First-principles data

1. β-TaRu: r2SCAN total magnetic moment per atom 0.3 μB per atom
2. ZrRuSi [P-62m]: r2SCAN+rVV10 total magnetic moment per atom 0.0 μB per atom
3. Sc3Be8P8 [P-3m1]: r2SCAN formation enthalpy -0.7 eV/atom
4. CsGaS2-mC16: G0W0 with the Bethe-Salpeter equation (from r2SCAN) calculated optical bandgap at the G0W0/BSE level 4.40 eV, lowest direct excitonic transition energy from G₀W₀ and the Bethe–Salpeter equation 4.46 eV, calculated Eb of the optical-gap exciton 0.81 eV
5. CaAuCd [Pnma]: r2SCAN solar absorption efficiency of a flat surface 33 %, negative of the ratio of the real to the imaginary part of the permittivity at 633 nm 0.32, R at 633 nm 56 %, daylight transmittance at a film thickness of 10 nm 27 %
6. KSrBi [P63/mmc]: r2SCAN mass density 5.00 g cm⁻³, signed distance to the hull of all other phases (positive above) 12 meV/atom, atomization energy per atom 2.52 eV/atom
7. InGaS3 [R3m]: G0W0 with spin-orbit coupling calculated band gap 2.3 eV [measured: InGaS3 (P61): band gap = 2.73 eV (imaging spectroscopic ellipsometry)]
8. LaRu2P2 [I4/mmm]: r2SCAN αV KT (r2SCAN, 300 K) 2.72 MPa/K
9. OsIrP [F-43m]: r2SCAN total magnetic moment per atom 0.0 μB per atom
10. Sr2GeO4 [Pna21]: r2SCAN mass density 4.91 g cm⁻³, signed distance to the hull of all other phases (positive above) 13 meV/atom, atomization energy per atom 5.42 eV/atom
11. Zr3PbH [Pm-3m]: r2SCAN formation enthalpy -0.4 eV/atom
12. Th2CSb [R-3m]: vdW-DF3-opt2 V/N 25 Å³ per atom
13. RbTaO3 [R3m]: r2SCAN static εr 56 [measured: RbTaO3 (Pm-3m): static permittivity = 1500 (300 K, LCR meter)]
14. Pt2AlTaO8 [Imm2]: r2SCAN, at 300 K with vibrations V(300 K) from r2SCAN with phonon contributions 10.69 Å³ per atom
15. rutile CrO2: r2SCAN+rVV10 formation enthalpy -2.2 eV/atom [measured: formation enthalpy = -582 kJ/mol (298 K)]
16. Ba2SbTe2F3 [Aem2]: rev-vdW-DF2 mass density 5.49 g cm⁻³, signed distance to the hull of all other phases (positive above) 27 meV/atom